{"formula": "PdZrSb2", "sg": "P4/nmm", "xc": "HSE06 hybrid DFT", "mean density of states in a window of roughly ±0.2 eV centred on E_F [states/eV per atom]": 0.288}
{"formula": "Ni₂CuAl₃", "sg": "P4/mmm", "xc": "HSE06 hybrid DFT", "mean density of states in a window of roughly ±0.2 eV centred on E_F [states/eV per atom]": 0.238}
{"formula": "IrNiSe₄", "sg": "C2/m", "case": "freestanding sheet, layer number N = 1", "xc": "r²SCAN-L", "mean density of states in a window of roughly ±0.2 eV centred on E_F [states/eV per atom]": 0.576}
{"formula": "NiCuAl₂", "sg": "Fm3̄m", "case": "(110) slab, film thickness 4.1 Å", "xc": "DFT-LDA", "mean density of states in a window of roughly ±0.2 eV centred on E_F [states/eV per atom]": 0.336}
{"formula": "Rh₃Co₇", "sg": "Amm2", "case": "(110) slab, film thickness 3.9 Å", "xc": "HSE06 hybrid DFT", "mean density of states in a window of roughly ±0.2 eV centred on E_F [states/eV per atom]": 0.261, "spin polarisation in the vicinity of the Fermi level [%]": 13.35, "maximum spin magnetic moment on a single atom [μ_B]": 2.352}
{"formula": "LaRh₂", "sg": "P6₃/mmc", "case": "(101̄0) slab, film thickness 13.9 Å", "xc": "HSE06 hybrid DFT", "mean density of states in a window of roughly ±0.2 eV centred on E_F [states/eV per atom]": 0.562}
{"formula": "CrB-type NdPt", "experiment": "ordered moment = 2.34 μB (polycrystal, for Nd, 4.2 K, neutron diffraction)", "xc": "PBEsol+U", "mean density of states in a window of roughly ±0.2 eV centred on E_F [states/eV per atom]": 0.698, "average v_F [10⁵ m/s]": 5.193, "spin polarisation in the vicinity of the Fermi level [%]": 11.41, "maximum spin magnetic moment on a single atom [μ_B]": 2.899}
{"formula": "HfCoSi₂", "sg": "Cmcm", "xc": "WC", "mean density of states in a window of roughly ±0.2 eV centred on E_F [states/eV per atom]": 0.394}
{"formula": "La₂Zn₆Ge₃", "sg": "P6̄2m", "case": "(101̄0) slab, film thickness 19.7 Å", "xc": "r²SCAN+SOC", "mean density of states in a window of roughly ±0.2 eV centred on E_F [states/eV per atom]": 0.239}
{"formula": "MgY₅Sc₄", "sg": "P4/mmm", "case": "(110) slab, film thickness 4.9 Å", "xc": "r2SCAN meta-GGA", "mean density of states in a window of roughly ±0.2 eV centred on E_F [states/eV per atom]": 2.410}
{"formula": "Sr₂BiF₂", "sg": "I4/mmm", "case": "(101) slab, film thickness 15.5 Å", "xc": "rev-vdW-DF2", "mean density of states in a window of roughly ±0.2 eV centred on E_F [states/eV per atom]": 0.109}
{"formula": "PtAg", "sg": "P3̄m1", "case": "(101̄1) slab, film thickness 9.3 Å", "xc": "N12", "mean density of states in a window of roughly ±0.2 eV centred on E_F [states/eV per atom]": 0.839}
{"formula": "PtSi", "case": "(101) film, about 8 Å thick, with Co for the outermost Pt", "xc": "BEEF-vdW", "mean density of states in a window of roughly ±0.2 eV centred on E_F [states/eV per atom]": 0.583}
{"formula": "BaAsF", "sg": "Cmcm", "case": "(110) slab, film thickness 8.5 Å", "xc": "r2SCAN meta-GGA", "remark": "doubtful", "mean density of states in a window of roughly ±0.2 eV centred on E_F [states/eV per atom]": 0.312}
{"formula": "WIr₂Al₈", "sg": "Immm", "case": "(001) slab, film thickness 11.0 Å", "xc": "r2SCAN meta-GGA", "mean density of states in a window of roughly ±0.2 eV centred on E_F [states/eV per atom]": 0.353}
{"formula": "SrMg₂Ag", "sg": "Cmcm", "case": "(001) slab, film thickness 16.9 Å", "xc": "DFT (PBEsol)", "mean density of states in a window of roughly ±0.2 eV centred on E_F [states/eV per atom]": 0.547}